Calculations on CaAgAuGeS₄ [C2] with PET-OMAD-S+D3(BJ) (machine-learned potential) yield a volume of 20 Å³ per atom. Calculations on GaNbO₄ [C2/m] (+1.5% biaxial strain in the (001) plane) with r²SCAN yield a computed band gap of 4.0 eV. Calculations on CaIrO₃ [P6₃22] (+1.5% biaxial strain in the (0001) plane, other dimensions held) with GGA-PBEsol yield a density of states within about 0.2 eV of the Fermi level of 0.563 states/eV per atom, an energy relative to the unstrained cell of 3.887 meV/atom and a mean in-plane stress, positive in tension of 3.120 GPa. With MVS, we obtain for KInSe [Cmcm] an electron effective mass of 0.20 electron masses. With r²SCAN, we obtain for V₂Cr₃ [I4/mmm] (-3% biaxial strain in the (001) plane) a lattice constant a of 2.788 Å, a lattice constant c of 14.77 Å, a density of 7.456 g/cm³, a mean distance to the nearest neighbour of 2.435 Å, a shortest distance from V to its first shell of neighbours of 2.461 Å and a longest distance from V to its first shell of neighbours of 2.945 Å. Calculations on SnTe₂ [P6₃mc] (+3% uniaxial strain along [0001], other dimensions held) with rMS-RPBEl yield a computed band gap of 0.0 eV. With r²SCAN, we obtain for CsLiAgF₆ [P3̄1c] a formation energy of -2.0 eV per atom. Calculations on Ti₂Co₄Al₃ [P3̄m1] with GGA-PBEsol yield a bulk modulus of 177 GPa. With HSE, we obtain for GaSb [Pa3̄] a density of states within about 0.4 eV of the Fermi level of 0.074 states/eV per atom. Calculations on TiCo6Ge5 [Cmmm] with SevenNet-l3i5 (machine-learned potential) (remark: doubtful: it relaxed to a cell whose proportions differ from the given one's by over 8%) yield a formation energy of -0.3 eV per atom. With HSE, we obtain for PdGa₂F₈ [C2/m] (at 2 GPa) a computed band gap of 2.8 eV. With rev-vdW-DF2, we obtain for MoTa2SnSe8 [P2/m] a formation energy of -0.6 eV per atom. With rMS-RPBEl, we obtain for CdSiSe [P3m1] (at 1 GPa) a density of states within about 0.2 eV of the Fermi level of 0.336 states/eV per atom and a mean Fermi velocity of 8.247 10⁵ m/s. With PET-OMat-S (machine-learned potential), we obtain for Mo6CoMn2Ni3 [P4mm] a volume of 13 Å³ per atom. With r²SCAN, we obtain for Fe₃Ni₂ [R3̄m] a magnetic moment of 2.0 μB per atom. As measured, Fe0.6Ni0.4 (alloy, Fm-3m) has a saturation moment per atom of 1.8 μB (experimental value quoted from Swartzendruber et al.). Calculations on Sc₂NiInO₆ [R3] with HSE12s yield a computed band gap of 0.0 eV.